DFT results

Bi5Cu4S10 (space group C2/m) by DFT (r2SCAN) => volume per atom 22.0 Å3/atom [observed: volume = 22.17 Å³/atom (diffraction)]
Sc2Pt4GaGe (space group P4/mmm) by r²SCAN, for the best-conducting or the mean polarisation (remark: above a zero of ε1 at 0.39 eV that is too damped to count) => ħω_p of the lowest plasmon (most conductive polarisation or polarisation average) 13.41 eV
FeCo7 (space group Im-3m) by DFT (r2SCAN) => fully quasi-harmonic mean linear thermal expansivity at T = 300 K computed with r2SCAN 8.1 10⁻⁶/K, absolute ratio of negative- to positive-Grüneisen mode contributions to thermal expansion at 300 K, calculated with r²SCAN 0.00 %
Lu2ZrO5 (space group P-1) by DFT (r2SCAN) => E_form -3.79 eV per atom
Ca4HfO6 (space group R-3c) by DFT (r2SCAN) => modulus of elasticity in shear 47 GPa, modulus of elasticity 122 GPa
cubic calcium metagermanate perovskite by DFT (r2SCAN) => E_form -2.42 eV per atom [observed: CaGeO3 (P-1): formation enthalpy = -1280 kJ/mol (298 K, thermochemical tables)]
In3Se2S2(100) surface (space group C2/m) by r²SCAN+rVV10 => work function Φ 5.44 eV
manganese(II) titanate (space group R3c) by r²SCAN+U (remark: without LO-TO splitting) => highest Γ-point phonon frequency 773 cm^-1 [observed: MnTiO3 (ilmenite, R-3): highest zone-centre phonon = 684 cm⁻¹ (ceramic, 300 K, Raman spectroscopy)]